Simulation summary

With SCAN, we obtain for InSiTe3 (space group P-31m) a theoretical largest energy gap near the Fermi level of 0.609 eV and a theoretical occupied-unoccupied gap of 0.609 eV. With r²SCAN+SOC, we obtain for MoRh2 (space group Cmcm) a DOS near EF (about ±0.4 eV) of 0.757 states/eV per atom. With r2SCAN, we obtain for a neutral Ni vacancy in Mo2CoNi (space group P4/mmm) (32-atom cell, from the pure elements) a defect formation enthalpy ΔHf of 2.40 eV. Calculations on LaIrO4 (001) (space group P21/c) (3.7 Å thick film) with r²SCAN+rVV10 yield a γ_surf of 1.10 J/m². Calculations on RbSb2 (space group C2/m) with mBEEF (remark: doubtful: it includes the strain energy of another functional's geometry) yield a ΔHf of -0.37 eV per atom. With PBEsol, we obtain for neutral Ta on the Nb site (Ta_Nb) (site 1 of 2) in Ta4Nb2C3 (space group P3m1) (36-atom cell, chemical potentials of the pure elements) a defect formation enthalpy ΔHf of -0.16 eV. With HSE06, we obtain for Cs3AgF4 (100) (space group Immm) (10.1 Å thick film) a conduction band minimum below the vacuum level of 1.21 eV. With HSEsol, we obtain for a neutral Nb vacancy defect (Vac_Nb) in NbW3 (space group P42/mmc) (32-atom host supercell) a DOS near EF (about ±0.4 eV) of 0.504 states/eV per atom. When CsAsF4 (P21) is measured, the volume is 21.10 Å³/atom (diffraction). With HSE06, we obtain for CsAsF4 (space group C2) a V/N of 22.5 Å3/atom. Calculations on the (100) surface of Fe3Pt2Ni (space group C2/m) (12.8 Å film) with HSE06 yield a workfunction of 4.81 eV. With HSE06, we obtain for a Si substitutional on Ge (Si_Ge) in HgGeSb2 (space group I-42d) (1 out of 10) (remark: doubtful) a theoretical largest energy gap near the Fermi level of 0.231 eV and a theoretical occupied-unoccupied gap of 0.231 eV. Calculations on Hf8C2N3 (110) (space group C2/m) (11.0 Å thick film) with HISS yield a theoretical Eg of 0.00 eV. Calculations on Mg3La2Zn3 (11-20) (space group R3m) (12.5 Å thick film) with r2SCAN yield a γ_surf of 0.95 J/m². Calculations on a Pt substitutional on Si (Pt_Si) in tribarium silicate (space group I4/mcm) (1 out of 4) with r2SCAN yield a total magnetic moment per cell of 2 μB and a maximum local spin moment of 0.668 μB. With r2SCAN, we obtain for BaMg5Ga2 (100) (space group Immm) (11.2 Å thick film) a γ_surf of 0.84 J/m². With SG4, we obtain for SrCaCr2O8 (100) (space group I-4m2) (11.1 Å thick film) an E_vac − E_VBM of 7.09 eV.